Computed values

ordered In$_{0.75}$Ga$_{0.25}$As (No. 215) (using the In$_{3}$GaSb$_{4}$ cell parameters) was studied in GGA-PBE (remark: doubtful), where its lowest ω$_{opt}$(Γ) (< 0 if imaginary) equals 54.42 cm-1. ZrNb$_{7}$N$_{8}$ (No. 47) was studied in BLYP, where its near-Fermi-level density of states (DOS, window half-width ≈ 0.4 eV) equals 0.471 states/eV per atom. Within GGA-PBEsol, InB$_{2}$N$_{2}$Sb (No. 8) (under 3 GPa) is found to have an average volume per atom of 14.4 A^3/atom. Within PET-OMat-S (machine-learned potential), ordered GaP$_{0.25}$As$_{0.75}$ (No. 121) (-3% (001) biaxial strain) is found to have an average volume per atom of 22.2 A^3/atom. Pb2HfTiO6 (Fm-3m) was studied in PW91, where its calculated bandgap energy equals 2.45 eV. RbLaS2 (R-3m, No. 166) (+2.4% biaxial strain in the (10-10) plane) was studied in r2SCAN meta-GGA, where its static dielectric constant equals 12.7. Within GGA-PBEsol, hexagonal-diamond germanium is found to have an average volume per atom of 22.9 A^3/atom. When Ge (Fd-3m) is measured, the volume is 22.64 Å³/atom (298 K, diffraction). Within rSCAN, K2TaNbO6 (P4/mmm) (at 8 GPa) (remark: doubtful) is found to have an electron effective mass m* of 0.42 m₀.